Computed values

compound	space group	case	experiment	theory	remark	result
MoS5TeV2	P3m1	constrained to the W2MoS5Te lattice	-	DFT (LDA)	-	net magnetization 0.1 μB/atom
Al2SSe2	Imm2	-	-	DFT (r2SCAN)	-	v_t (polycrystal) 2.581 km s⁻¹; Debye temperature derived from elastic moduli 293.5 K
Ge2HfO8Zr	I-4m2	(100) in-plane biaxial strain of +3%	-	DFT (r2SCAN)	-	lowest Γ-point phonon frequency excluding acoustic modes (imaginary reported as negative) 127.7 cm-1; average electronic part of the relative permittivity 4.152; orientationally averaged refractive index in the long-wavelength limit 2.038
B2Nb	R-3m	-	-	DFT (LDA)	-	electronic DOS in a window of about ±0.2 eV centered on the Fermi energy 0.548 states/eV per atom; mean magnitude of the group velocity on the Fermi surface 4.629 10⁵ m/s
GeSeTeTl2	P21/m	-	-	DFT (r2SCAN)	-	enthalpy of formation -0.3 eV atom⁻¹
Rb2SnSrTe4	I-42m	-	-	HSE12s	without LO-TO splitting	maximum zone-center phonon frequency (no LO-TO splitting) 187 cm-1
AuCu4Li5	Cmmm	-	-	hybrid DFT (HSE06)	-	bulk elastic modulus 46 GPa
BaInPtSn2	Imm2	(001) plane strained biaxially by +1.6%, remaining dimensions unchanged	-	DFT (r2SCAN)	-	electronic DOS in a window of about ±0.2 eV centered on the Fermi energy 0.417 states/eV per atom; strain energy E_s 5.868 meV/atom; average of the two in-plane principal stresses (tension taken as positive) 2.065 GPa
zinc-blende SnC	F-43m	-	-	DFT (r2SCAN)	-	crystallographic density D_x 6.736 g/cm^3; average nearest-neighbor distance 2.187 Å; mean separation ⟨d⟩ between carbon and its 4 closest neighbors 2.187 Å; mean separation ⟨d⟩ between tin and its 4 closest neighbors 2.187 Å
AlGeLa	P-6m2	-	AlGeLa (I41md): volume 23.23 Å³/atom (diffraction)	HISS	-	cell volume per atom 23 Å³ per atom
HfMnSc2	P4/mmm	-	-	DFT (PBEsol)	-	enthalpy of formation 0.1 eV atom⁻¹
NbPt3	Pm-3m	-	-	AM05	-	calculated band gap 0.0 eV
GaN2Y	P-4m2	-	-	DFT (LDA)	without LO-TO splitting	maximum zone-center phonon frequency (no LO-TO splitting) 619 cm-1
KS2SeSn	P1	-	-	DFT (r2SCAN)	-	m_e* 0.67 m₀
MgLu3N	Pm-3m	-	-	hybrid DFT (HSE06)	-	cell volume per atom 22 Å³ per atom
Al5AsBi2P2	C2	-	-	DFT (PBEsol)	-	lowest Γ-point phonon frequency excluding acoustic modes (imaginary reported as negative) 66.04 cm-1
Si3Sn	Cm	-	-	DFT (r2SCAN)	-	mean separation ⟨d⟩ between silicon and its 4 closest neighbors 2.448 Å
Au2ScSn	P4/mmm	-	-	DFT (PBEsol)	-	ρ × λ (directional average) 9.511 10⁻¹⁶ Ω m²; in-plane ρλ product 12.84 10⁻¹⁶ Ω m²; c-axis resistivity–mean free path product 6.261 10⁻¹⁶ Ω m²; ν_H 0.362; polycrystalline longitudinal sound velocity 3.632 km s⁻¹; v_t (polycrystal) 1.690 km s⁻¹
Al2BNP2	Cm	-	-	rVV10	doubtful: it includes the strain energy of another functional's geometry	enthalpy of formation -0.6 eV atom⁻¹
KAg2YCl6	R-3	-	-	DFT (PBEsol)	-	static k value 8
N2Ni3Si4Sr2Zn	C222	-	-	DFT (LDA)	doubtful: it includes the strain energy of another functional's geometry	enthalpy of formation -0.9 eV atom⁻¹
CoRhAs2	Pmn21	-	-	DFT (PBEsol)	-	enthalpy of formation -0.4 eV atom⁻¹
Pb6Te7Zn	I4/mmm	-	-	MACE-MPA-0 (machine-learned potential)	-	lowest Γ-point phonon frequency excluding acoustic modes (imaginary reported as negative) -100.9 cm-1
AlGa2N3	Imm2	(001) in-plane biaxial strain of +2%	-	mBEEF	-	cell volume per atom 11 Å³ per atom
Cs2PbBr3I	I4mm	-	-	DFT (r2SCAN)	-	lattice parameter a 5.912 Å; c 18.79 Å; crystallographic density D_x 4.246 g/cm^3; average nearest-neighbor distance 3.218 Å; average distance between each Br atom and its closest neighbour 2.959 Å
ClGa	Cmcm	[001] axis strained uniaxially by -0.8%	-	rVV10	-	lowest Γ-point phonon frequency excluding acoustic modes (imaginary reported as negative) 45.22 cm-1
HfNiRhSn	F-43m	-	-	SevenNet-0 (machine-learned potential)	-	lowest Γ-point phonon frequency excluding acoustic modes (imaginary reported as negative) 39.63 cm-1
NaRbS4Sc2	P-6m2	-	-	DFT (PBEsol)	-	m_e* 0.65 m₀
Ag4CaSb2	R-3m	-	-	DFT (PBEsol)	-	calculated band gap 0.0 eV
NbMo4Si	Amm2	+1% uniaxial strain along [001]	-	PET-OMat-S (machine-learned potential)	-	strain energy E_s 0.752 meV/atom; σ_uniaxial (tensile > 0) 1.475 GPa
AlInO3	R3m	[11-20] axis strained uniaxially by +1%	-	MVS	-	calculated band gap 3.2 eV
ZnTiF6	Fm-3m	-	-	DFT (r2SCAN)	-	lattice parameter a 7.756 Å; crystallographic density D_x 3.235 g/cm^3; average nearest-neighbor distance 1.886 Å